According to optB88-vdW, ordered W0.5Mo0.5Se0.75Te1.25 (space group #6) ((001) biaxial strain, ε_∥ = +1.5%, ε_⊥ = 0) has a calculated VBM–CBM gap of 0.00 eV.

According to PET-OMat-S (machine-learned potential), Ta2VN3 (space group #174) has a heat of formation of -1.06 eV atom⁻¹.

At the PET-OMat-S (machine-learned potential) level, ordered Sc0.5In0.5N (space group #166) shows a softest optical mode frequency at q = 0 (negative if unstable) of 131.5 cm-1.

According to PET-OMat-S (machine-learned potential), CrIn2TiO6 (space group #187) (remark: without LO-TO splitting) has a maximum zone-center phonon frequency (no LO-TO splitting) of 613 cm-1.

At the PBE level, Cs2HfI6 (space group Fm-3m) (+1% biaxial strain in the (110) plane) shows an E_strained − E_unstrained of 0.384 meV/atom and a half-trace of the in-plane stress tensor (compression negative) of 0.130 GPa.

At the PBE level, ordered Cd0.5Zn0.5S0.875Se0.125 (space group #156) shows an a of 4.034 angstrom, a lattice parameter c of 26.64 angstrom, a density ρ of 4.486 g/cc and an average distance from each atom to its closest neighbor of 2.442 angstrom.

At the PBE level, rhombohedral aluminum carbide (space group #166) ((11-20) plane strained biaxially by +1.2%) shows a V/N of 11.9 Å³/atom. In the lab, unstrained Al4C3 (R-3m) shows a volume of 11.42 Å³/atom (diffraction).

According to PBEsol, Mg3Zn2O5 (space group C2/m) (-1.5% uniaxial strain along [001]) (remark: doubtful) has a directionally averaged hole effective mass (harmonic mean) of 0.956 m_e.